Simulation summary

formula	symmetry	system	functional	remark	result	experimental value
NaAlTe2	#140	-1% (001) biaxial strain	DFT-PBEsol	-	effective mass of electrons 0.28 m_e	-
lanthanum vanadite	#221	-	DFT-PBE	doubtful	net spin moment 0.12 μB per atom	-
Ti4CN3	#65	-	DFT-PBE	-	lattice parameter a 6.039 Å; cell parameter along the b axis 8.547 Å; unit-cell edge length c 3.017 Å; ρ 5.236 g/cm^3; average nearest-neighbor distance ⟨d_NN⟩ 2.125 Å; smallest first-neighbour distance of nitrogen 2.134 Å	-
CdSn3O4	P4mm	-	rev-vdW-DF2	doubtful	hole effective mass (harmonic mean over directions) 0.944 m_e	-
RhCo4Ni	#156	at 2 GPa	PET-OMat-S (machine-learned potential)	-	cell volume per atom 11.4 Å³/atom	-
MoSSe	#187	uniaxial strain ε = -1.5% along [11-20]	HSEsol	-	calculated band gap E_g 1.24 eV	MoSSe (P3m1): band gap = 1.96 eV (film, 1 layer, 13 K, scanning tunnelling spectroscopy)
MgScGaO4	#74	-	DFT (LDA)	doubtful: it includes the strain energy of another functional's geometry	heat of formation -3.03 eV atom⁻¹	-
Ga3NPAs	#8	-	MACE-MPA-0 (machine-learned potential)	-	modulus of rigidity (Hill average) 34.73 GPa; Hill-averaged Young's modulus 89.98 GPa; Hill-averaged Poisson ratio 0.295; empirically predicted hardness H_V 5.245 GPa; polycrystalline P-wave velocity 4.927 km/s; isotropic aggregate V_S 2.656 km/s	-
HfO2	P42/nmc	+1% biaxial strain in the (001) plane	HSE06@PBE	-	calculated lowest direct bandgap 6.468 eV	unstrained HfO2 (monoclinic, P21/c): smallest direct gap = 5.61 eV (powder, 300 K, diffuse reflectance)
InGaN2	Pmn21	-	PW91	-	calculated band gap E_g 0.33 eV	In0.5Ga0.5N (alloy, wurtzite, P63mc): band gap = 1.75 eV (film, 295 K, optical absorption)
Fe3Co	#25	-	DFT-PBE	doubtful: it includes the strain energy of another functional's geometry	heat of formation 0.15 eV atom⁻¹	-
Hf5CN4	R-3m	+1% biaxial strain in the (0001) plane	DFT-PBEsol	-	lattice parameter a 3.229 Å; unit-cell edge length c 38.72 Å; ρ 13.69 g/cm^3; average nearest-neighbor distance ⟨d_NN⟩ 2.257 Å; smallest first-neighbour distance of nitrogen 2.251 Å; distance from nitrogen to the furthest atom in its first coordination sphere 2.302 Å	-